Within LDA on rescaled PBEsol geometries, the (401) facet of ruthenium aluminide (No. 221) (unreconstructed, vicinal to Al-ended (100), lowest-energy edge termination in PBEsol at midway chemical potentials, whose least coordinated atom is Al with 6 neighbours, with 0.5 more Al atoms per period than the crystal and its terraces would have) (remark: not checked against measurements) is found to have a work function φ of 3.8 eV.
In the lab, Pd2Si (P-62m) shows a work function of 5.1 eV (approximate mid-value of reported values). Within r2SCAN+rVV10//rev-vdW-DF2, the (202̄1) facet of palladium silicide (No. 189) (outer planes as cut: Pd/Pd/Si/Pd at depths of 0.0/0.6/0.7/1.0 Å) (remark: not checked against measurements) is found to have a work function φ of 4.8 eV.
Experiment gives Cu (Fm-3m) a work function of 4.6 eV (approximate value). Within LDA on rescaled PBEsol geometries, the (553) facet of copper (No. 225) (unreconstructed (111) vicinal) (remark: not checked against measurements) is found to have a work function φ of 5.0 eV.
Within r2SCAN+rVV10//rev-vdW-DF2, the (111) surface of PtAl2 (Fm-3m) (outer planes as cut: Al/Pt/Al/Al at depths of 0.0/0.9/1.7/3.4 Å) (remark: not checked against measurements) is found to have a work function φ of 4.2 eV.
As measured, Al3Ta (phase not stated) has a work function of 3 eV (1500 K, approximate). Within RPBE//rev-vdW-DF2, the (101) facet of tantalum trialuminide (No. 139) (outer planes as cut: Al/Al/Al/Ta at depths of 0.0/0.9/1.8/2.6 Å, axes: 3.8 × 3.8 × 8.6 Å) (remark: not checked against measurements) is found to have a work function φ of 4.5 eV.
When NiSi (Pnma) is measured, the work function is 4.84 eV. The (011) facet of nickel monosilicide (No. 62) (outer planes as cut: Si2/Si2/Ni2/Ni2 at depths of 0.0/1.0/1.7/2.1 Å, axes: 5.2 × 3.4 × 5.6 Å) was studied in r2SCAN+rVV10//rev-vdW-DF2 (remark: not checked against measurements; the surface reconstructs far from this termination), where its work function φ equals 4.6 eV.
As measured, Pt2Si (I4/mmm) has a work function of 5.17 eV (photoemission in ultrahigh vacuum). Within optB88-vdW//rev-vdW-DF2, the (101) facet of diplatinum silicide (No. 139) (outer planes as cut: Si/Pt/Pt/Si at depths of 0.0/0.8/2.5/3.3 Å, axes: 4.0 × 4.0 × 6.0 Å) (remark: not checked against measurements) is found to have a work function φ of 4.9 eV.
Within optB88-vdW//rev-vdW-DF2, the (112) facet of titanium trialuminide (No. 139) (axes: 3.8 × 3.8 × 8.6 Å) (remark: not checked against measurements) is found to have a work function φ of 4.3 eV.
Cr-alloyed Ru(0001), with a top-layer Cr fraction of 0.25 was studied in RPBE (remark: the added element's arrangement is assumed), where its work function φ equals 4.7 eV.
Within rev-vdW-DF2, the (310) surface of CuAl (C2/m) (outer planes as cut: Al/Cu/Cu/Al2 at depths of 0.0/0.2/0.5/0.9 Å, axes: 12.1 × 4.1 × 6.9 Å) (remark: not checked against measurements) is found to have a work function φ of 4.4 eV.
Experiment gives PtSi (Pnma) a work function of 5.4 eV (300 K). The (201) facet of platinum silicide (No. 62) (outer planes as cut: Si/Si/Pt/PtSi at depths of 0.0/0.3/0.6/0.9 Å, axes: 5.7 × 3.6 × 6.0 Å) was studied in rev-vdW-DF2 (remark: not checked against measurements), where its work function φ equals 5.0 eV.
Experimentally, TiN (Fm-3m) has a work function of 4.7 eV. The (335) facet of titanium nitride (No. 225) (off-axis (111) (N termination), non-reconstructed, step termination of second-lowest PBEsol energy at midpoint μ, min. coordination 3 at Ti, nitrogen deficiency of 1.3 atoms/period after accounting for bulk and terraces) was studied in RPBE on rescaled PBEsol geometries (remark: not checked against measurements), where its work function φ equals 4.3 eV.
Within PBEsol, Mo(110) with In in a quarter of its top layer (remark: the added element's arrangement is assumed) is found to have a work function φ of 4.6 eV.
Within rev-vdW-DF2, the (110) facet of Rh₂Si (No. 62) (outer planes as cut: Rh/Rh/Rh/Si at depths of 0.0/0.2/0.6/0.8 Å, axes: 5.5 × 3.9 × 7.4 Å) (remark: not checked against measurements) is found to have a work function φ of 4.9 eV.
The (0001) facet of WAl₅ (No. 182) (outer planes as cut: Al3/Al2W/Al3/Al2W at depths of 0.0/2.2/4.4/6.6 Å) was studied in rev-vdW-DF2 (remark: not checked against measurements), where its work function φ equals 4.5 eV.
The (310) facet of molybdenum disilicide (C11b structure, unreconstructed, vicinal to (110)) was studied in PBEsol (remark: not checked against measurements), where its work function φ equals 4.6 eV.
In the lab, NiAl (Pm-3m) shows a work function of 4.8 eV (single crystal, (110) face). The (401) facet of nickel monoaluminide (No. 221) (miscut from aluminum-terminated (100), not reconstructed, second most favorable edge in PBEsol at the middle of the chemical potential range, most undercoordinated atom Al with 6 neighbors, 0.5 Al atoms per period above the bulk-plus-terrace count) was studied in LDA on rescaled PBEsol geometries (remark: not checked against measurements), where its work function φ equals 4.2 eV.
Ge-alloyed Rh(111), with a top-layer Ge fraction of 0.25 was studied in PBEsol (remark: the added element's arrangement is assumed), where its work function φ equals 5.0 eV.
Within PBEsol, Mo-alloyed Ta(110), with a top-layer Mo fraction of 0.25 (remark: the added element's arrangement is assumed) is found to have a work function φ of 4.8 eV.
Within optB88-vdW//rev-vdW-DF2, the (100) surface of TiSi (Pnma) (outer planes as cut: Si/Si/Ti/Ti at depths of 0.0/0.6/1.4/2.4 Å, axes: 6.5 × 3.6 × 5.0 Å) (remark: not checked against measurements) is found to have a work function φ of 5.1 eV.
Measurements on IrSi (Pnma) find a work function of 5.08 eV (photoemission in UHV). Within r2SCAN+rVV10//rev-vdW-DF2, the (101) facet of iridium monosilicide (No. 62) (outer planes as cut: Si/Si/Ir2/Ir at depths of 0.0/0.5/0.7/2.4 Å, axes: 5.6 × 3.3 × 6.3 Å) (remark: not checked against measurements) is found to have a work function φ of 5.2 eV.
The (110) facet of PdAl (No. 198) (outer planes as cut: AlPd/Al/Al/AlPd at depths of 0.0/0.7/1.1/1.7 Å) was studied in optB88-vdW//rev-vdW-DF2 (remark: not checked against measurements), where its work function φ equals 4.8 eV.
In the lab, TiSi2 (Fddd) shows a work function of 3.95 eV. The (100) facet of titanium disilicide (No. 70) (axes: 4.8 × 8.3 × 8.5 Å) was studied in RPBE//rev-vdW-DF2 (remark: not checked against measurements), where its work function φ equals 3.8 eV.
Within RPBE on rescaled PBEsol geometries, the (223) facet of scandium trialuminide (L12 structure, unreconstructed, vicinal to (111), second lowest-energy edge termination in PBEsol at midway chemical potentials, whose least coordinated atom is Al with 7 neighbours, with 0.33 fewer Sc atoms per period than the crystal and its terraces would have) (remark: not checked against measurements) is found to have a work function φ of 4.0 eV.